DFT results

* ZrTiO4 (space group C2/m): MACE-MPA-0+D3(BJ) (machine-learned potential) atomic volume 13.6 Å3/atom
* Ag2SrTa2Te7 (space group I4/mmm): PBE atomic volume 31.4 Å3/atom
* α-Ti (space group P63/mmc): MEAM (force field) atomic volume 17.6 Å3/atom; vs expt.: volume 17.66 Å³/atom (diffraction)
* PbSn intermetallic (space group R-3m, #166): MACE-MPA-0 (machine-learned potential) atomic volume 29.9 Å3/atom
* scandium pyrosilicate (space group P2_1/m, #11): MACE-MPA-0+D3(BJ) (machine-learned potential) atomic volume 11.3 Å3/atom; vs expt.: Sc2Si2O7 (C2/m): volume 11.47 Å³/atom (diffraction)
* lutetium yttrium aluminum oxide LuYAl2O6 (space group R32, #155), +1% biaxial strain in the (10-10) plane: PET-MAD-S 1.6 (machine-learned potential) (remark: doubtful: the cells may differ in a second way, such as a distortion that only some of them made, so their differences needn't come from the stated change) atomic volume 10.1 Å3/atom
* barium tantalum titanium oxide Ba3TaTi2O9 (space group P4/mmm, #123), +2% biaxial strain in the (001) plane: MACE-MPA-0 (machine-learned potential) atomic volume 14.0 Å3/atom
* HfScW2Mo2 intermetallic (space group Imm2, #44): LDA atomic volume 17.4 Å3/atom
* thallium iron oxide TlFeO3 (space group R-3c, #167): PET-OMat-S (machine-learned potential) atomic volume 12.1 Å3/atom; vs expt.: TlFeO3 (Pnma): volume 11.28 Å³/atom (diffraction)
* AgBrClLi (space group P4/mmm, #123), +2.4% biaxial strain in the (100) plane: PBE atomic volume 22.4 Å3/atom
* C4Ge3HfSi6 (space group R3m, #160): AM05 atomic volume 14.4 Å3/atom
* iridium: r²SCAN atomic volume 14.3 Å3/atom; vs expt.: volume 14.15 Å³/atom (diffraction)
* paraelectric LiNbO3 (space group R-3c), -1.5% biaxial strain in the (11-20) plane: PBEsol atomic volume 10.4 Å3/atom; vs expt.: unstrained LiNbO3 (R-3c): volume 10.29 Å³/atom (diffraction)
* chromium gallium boride Cr3GaB4 (space group Pmmm, #47), +1.2% biaxial strain in the (001) plane: PBE+rVV10L atomic volume 8.9 Å3/atom
* RuRhCo2 intermetallic (space group P3m1, #156), +1.5% biaxial strain in the (0001) plane: PET-OMat-S (machine-learned potential) atomic volume 12.8 Å3/atom
* anatase (titanium(IV) oxide), -1.5% biaxial strain in the (100) plane: Buckingham (force field) atomic volume 11.1 Å3/atom; vs expt.: unstrained TiO2 (I41/amd): volume 11.35 Å³/atom (298 K, diffraction)
* S4Se2Sn3 (space group Cm, #8), -1.5% biaxial strain in the (001) plane: PET-OMAD-S+D3(BJ) (machine-learned potential) atomic volume 21.7 Å3/atom
* MnFeNi2 intermetallic (space group Imm2, #44), +1% biaxial strain in the (100) plane: PET-OMat-S (machine-learned potential) atomic volume 11.2 Å3/atom
* ordered Ga2Se1.5Te1.5 (space group P2/m, #10): LDA atomic volume 23.1 Å3/atom
* Ag2AsIPb (space group P3m1, #156), +1.5% biaxial strain in the (0001) plane: SCAN atomic volume 28.0 Å3/atom
* zinc blende barium monosulfide: vdW-DF-cx atomic volume 42.6 Å3/atom; vs expt.: BaS (Fm-3m): volume 32.58 Å³/atom (diffraction)
* tin cobalt oxide SnCoO2 (space group Pmmm, #47): SevenNet-l3i5 (machine-learned potential) (remark: doubtful) atomic volume 12.5 Å3/atom
* STeW (space group Cm, #8): PET-OMAD-S+D3(BJ) (machine-learned potential) atomic volume 20.3 Å3/atom
* Pb5C4Ge (space group Imm2): PBEsol atomic volume 20.6 Å3/atom
* Al8BGe5 (space group R-3m, #166): PET-OMat-S (machine-learned potential) atomic volume 20.8 Å3/atom
* InGa3Se2S2 (space group P3m1), +1% biaxial strain in the (0001) plane: PBE+D3(BJ) atomic volume 24.6 Å3/atom
* A15 Nb3Sn (space group Pm-3n): PBE atomic volume 18.8 Å3/atom; vs expt.: volume 18.49 Å³/atom (diffraction)
* Cd6S5Se (space group P3m1), +0.8% biaxial strain in the (10-10) plane: Stillinger-Weber (force field) atomic volume 25.6 Å3/atom
* indium scandium oxide InScO3 (space group R32, #155): LDA atomic volume 11.9 Å3/atom
* sodium monoxide (space group Pn-3m, #224): r²SCAN atomic volume 20.7 Å3/atom; vs expt.: Na2O (Fm-3m): volume 14.25 Å³/atom (diffraction)
* ZnLi intermetallic (space group Pm-3m, #221): optB86b-vdW atomic volume 14.5 Å3/atom; vs expt.: ZnLi (Fd-3m): volume 15.14 Å³/atom (diffraction)
* lanthanum gallium indium oxide La2GaInO6 (space group P4/mmm, #123): MACE-MPA-0 (machine-learned potential) atomic volume 13.2 Å3/atom